PET-OMat-S (machine-learned potential) gives HfMoV2O8 (hafnium molybdenum vanadium oxide) (P2, monoclinic) a volume per atom of 12.7 Å³/atom.
rSCAN gives TaNbO5 (tantalum niobium oxide) (Cmcm, orthorhombic) (pressurized to 8 GPa) a volume per atom of 15.9 Å³/atom.
rVV10 predicts that SrSnO2 (P4mm) has a volume per atom of 17.8 Å³/atom.
MACE-MPA-0+D3(BJ) (machine-learned potential) gives In4Se3S (P3m1, trigonal) (biaxial ε_∥ = +2%, (0001) plane) a volume per atom of 30.3 Å³/atom.
PBE+D3(BJ) gives Ga5Al3Se8 (gallium aluminum selenide) (P3m1, trigonal) (biaxial ε_∥ = +2%, (0001) plane) a volume per atom of 25.2 Å³/atom.
PET-OMAD-S (machine-learned potential) gives GeTeSe4 (Cmmm, orthorhombic) (pressurized to 3 GPa) a volume per atom of 24.9 Å³/atom.
DFT-r2SCAN gives CuSiO3 (Imm2, orthorhombic) a volume per atom of 8.6 Å³/atom. As measured, CuSiO3 (R-3) has a volume of 15.50 Å³/atom (diffraction).
DFT-PBEsol gives La-123 (Ba2LaCu3O7) (pressurized to 7.5 GPa) a volume per atom of 12.8 Å³/atom.